Simulation summary

monoclinic FeS5Th2 (C2/c), spins ferromagnetic
functional: rSCAN
remark: doubtful: it includes the strain energy of another functional's geometry
ΔHf: -1.83 eV/atom

rhombohedral LuScSe3 (R-3c)
functional: MACE-MPA-0 (machine-learned potential)
ΔHf: -1.50 eV/atom

tetragonal BrF4K (I4/mcm)
functional: PBEsol+D3(BJ)
remark: doubtful: it includes the strain energy of another functional's geometry
ΔHf: -1.78 eV/atom
observed: formation enthalpy = -967.4 kJ/mol (quoted from Shagalov's 2010 dissertation)

trigonal As4GaIn3 (P3m1)
functional: PET-OMAD-S (machine-learned potential)
ΔHf: -0.20 eV/atom